DFT results

compound  symmetry  case  method  result  expt.
orthorhombic WAlO4  Cmmm  -4.5% [001] uniaxial strain  vdW-DF2  volume 10.4 Å³ per atom  unstrained WAlO4 (C2/m): volume = 9.78 Å³/atom (diffraction)
rhombohedral PbSnSSe  R3m  (0001) biaxial strain, ε = -1%  r²SCAN  energy relative to the unstrained cell 1.468 meV/atom; mean in-plane stress, positive in tension -0.837 GPa  -
SrZnO2  P3121  -  rigid-ion Morse (force field)  elastic constant C44 26.30 GPa; Poisson's ratio (Hill average) 0.364; longitudinal speed of sound in a polycrystal 4.933 km/s; transverse speed of sound in a polycrystal 2.278 km/s; elastic Debye temperature 306.7 K  -
tetragonal Ga7NP6  I-4m2  -  HSE06  formation energy -0.42 eV per atom  -